Simulation summary

fluorite-type BaF₂
functional: revPBE
remark: of the electrons alone, at long wavelengths
optical index n: 1.51
n_max − n_min: 0.000
lab value: refractive index = 1.474 (CaF2 structure, at 589 nm)

UO2 in Fm-3m
functional: AM05
lattice parameter along the a axis: 5.351 Å
lab value: a = 5.471 Å (fluorite, powder)

Ta3N5 in Cmcm
functional: PBE+D3
E_f: -1.1 eV atom⁻¹
lab value: formation enthalpy = -849.8 kJ/mol (powder, high-temperature oxide melt drop solution calorimetry)

AlAgTe₂ in I4̄2d
functional: DFT (PBEsol)
E_f: -0.3 eV atom⁻¹

Cs2HgSn3S8 in P212121, on the r2SCAN+rVV10 structure
functional: LC-ωPBE
computed smallest direct gap: 7.49 eV
lab value: band gap = 2.72 eV (orthorhombic)

rhombohedral CsGeBr₃ in R3m
functional: MS2
computed bandgap: 1.2 eV

rhombohedral B₄C
functional: DFT (PBEsol)
longitudinal sound speed cl: 13.6 km s⁻¹
transverse sound velocity vt: 8.29 km s⁻¹
Debye temperature θD: 1397 K
lab value: longitudinal speed of sound = 13800 m/s (rhombohedral, 300 K, nominally B4C), transverse speed of sound = 8897 m/s (ceramic, ultrasonic), Debye temperature = 1480 K (polycrystal, from elastic constants, ultrasonic pulse-echo overlap)

C14 Laves phase Mn₂Hf
functional: vdW-DF3-opt2
m_spin(Hf): 0.07 μ_B
m_spin(Mn): 0.89 μ_B

Mg₇Si₄O₁₆H₂ in C2
functional: B3LYP
bulk modulus B0: 136 GPa
lab value: Mg1.75SiH0.5O4 (alloy, wadsleyite, Imma): bulk modulus = 153 GPa (single crystal, hydrous; K0' fixed at 4, single-crystal X-ray diffraction)

Be in P6₃/mmc
functional: DFT (LDA)
remark: without LO-TO splitting
highest phonon wavenumber at q = 0 (without LO–TO splitting): 715 cm⁻¹

ZnMn2O4 in I41/amd
functional: vdW-DF-cx
E_f: -1.7 eV atom⁻¹
lab value: formation enthalpy = -1337 kJ/mol, or -1.9796 eV/atom (hetaerolite, 298.15 K)

Fe₃P in I4̄
functional: DFT (PBEsol)
mean atomic volume: 11 Å^3/atom

Ag6Mo10O33 in P-1
functional: r²SCANh
mean atomic volume: 13 Å^3/atom
lab value: volume = 13.71 Å³/atom (diffraction)

GdC2 in I4/mmm
functional: vdW-DF-cx
m_spin(Gd): 6.82 μ_B

Pd₃Li₂B in P4₃32
functional: vdW-DF3-opt2
lattice parameter along the a axis: 6.772 Å
lab value: a = 6.753 Å (filled β-Mn type)

Heusler FeCo₂Si
functional: r²SCAN+D4
net magnetization: 1.5 μB per atom
lab value: saturation moment per atom = 1.482 μB (powder, 4.2 K, SQUID magnetometry)